Calculated properties

When Ba2Bi3 (Immm) is calculated with linear response in PBEsol, the electron-phonon coupling constant λ is 0.92.
We ran r²SCAN on cubic Ba2SmTaO6 (#201) and found that its ρ_calc is 7.45 g cm⁻³ and its decomposition energy (negative if stable) is 6 meV/atom.
We ran a learned potential, at 300 K with vibrations, on a structure that the potential relaxed and DFT didn't on hexagonal HoPd6Ge3 (#187) and found that its finite-temperature volume V at 300 K (MLIP, vibrations included) is 16.50 A^3/atom.
We ran r²SCAN on rhombohedral Ba3V2O8 (#166) and found that its calculated minimum direct energy gap is 4.35 eV. As measured, it has a band gap of 3.8 eV (powder, diffuse reflectance).
We ran r²SCAN on CsAlO2 (Fd-3m) and found that its ρ_calc is 4.74 g cm⁻³.
When SrRh2Ge2 (I4/mmm) is calculated with r²SCAN, the ΔE_f is -0.85 eV/atom.
We ran r2SCAN+rVV10 on orthorhombic KLi4Sb4 (#71) and found that its volume is 23.2 A^3/atom.
When tetragonal Na4HfMo4O16 (#88) is calculated with r²SCAN, the static dielectric constant ε_0 is 8.3.
We ran HSE on orthorhombic SnGeSe2 (#26) and found that its calculated minimum direct energy gap is 1.49 eV.
When orthorhombic Na2GeSeCl2 (#31) is calculated with r2SCAN+rVV10, the electron effective mass m* is 0.26 mₑ.
We ran GGA-PBE on orthorhombic ThSbTe (#71) and found that its net spin moment is 0.00 Bohr magnetons per atom.
We ran r²SCAN on monoclinic KGeI3 (#9) and found that its high-frequency dielectric constant ε_∞ is 5.35.